Computed values

With PET-OMat-S (machine-learned potential), we obtain for C<sub>3</sub>HfNZr<sub>3</sub> in R3m, #160 (ε<sub>biax</sub> = +1.6% in the (11-20) plane) a cell volume per atom of 13.0 Å³/atom.
Calculations on NbO<sub>10</sub>Sb<sub>2</sub>Ta in Pm, #6 with PET-OMAD-S (machine-learned potential) yield a cell volume per atom of 13.8 Å³/atom.
Calculations on PdCrO2 in C2/m (-1% biaxial strain in the (001) plane) with PET-OMat-S (machine-learned potential) (remark: doubtful) yield a cell volume per atom of 11.7 Å³/atom.
Calculations on ordered PtGe<sub>0.375</sub>Si<sub>0.625</sub> in Pm, #6 with SevenNet-l3i5 (machine-learned potential) yield a cell volume per atom of 16.1 Å³/atom.
Calculations on Ag<sub>11</sub>CuSn<sub>4</sub> in Amm2, #38 with PBEsol yield a cell volume per atom of 18.0 Å³/atom.
Calculations on copper(III) oxide in Pn-3m, #224 with r²SCAN+D3(BJ) yield a cell volume per atom of 9.9 Å³/atom.
With PBE+D3, we obtain for MgZnO2 in Cmmm a cell volume per atom of 12.8 Å³/atom.
With PBEsol, we obtain for HfSi5N8 in I-4 (+0.8% uniaxial strain along [001]) a cell volume per atom of 10.5 Å³/atom.
Calculations on ordered Ga<sub>1.5</sub>Al<sub>0.5</sub>O<sub>3</sub> in Cm, #8 (P = 4 GPa) with GFN1-xTB (tight binding) yield a cell volume per atom of 10.8 Å³/atom.
Calculations on Hf2WVO8 in Cmmm (+2% biaxial strain in the (100) plane) with CHGNet 0.3.0 (machine-learned potential) yield a cell volume per atom of 12.4 Å³/atom.
With PET-OMat-S (machine-learned potential), we obtain for CdS<sub>2</sub>TeZn<sub>2</sub> in P3m1, #156 (ε<sub>biax</sub> = -0.5% in the (11-20) plane) a cell volume per atom of 24.9 Å³/atom.
With LDA, we obtain for Ba2ScGaO4F2 in I4/mmm (-1% biaxial strain in the (110) plane) a cell volume per atom of 12.9 Å³/atom.
With SevenNet-0+D3(BJ) (machine-learned potential), we obtain for Li3AlAs2Mo2O14 in P-1 (-2.4% uniaxial strain along [001]) a cell volume per atom of 11.1 Å³/atom. When unstrained Li3AlAs2Mo2O14 (P-1) is measured, the volume is 11.31 Å³/atom (298 K, diffraction).
With PBEsol, we obtain for Fe<sub>3</sub>Pt in P-4m2, #115 a cell volume per atom of 12.0 Å³/atom. When Fe3Pt (Pm-3m) is measured, the volume is 12.97 Å³/atom (diffraction).
Calculations on BaCrSb2 in I4/mmm with PBE yield a cell volume per atom of 30.3 Å³/atom.
Calculations on cubic strontium hafnate with rSCAN yield a cell volume per atom of 13.8 Å³/atom.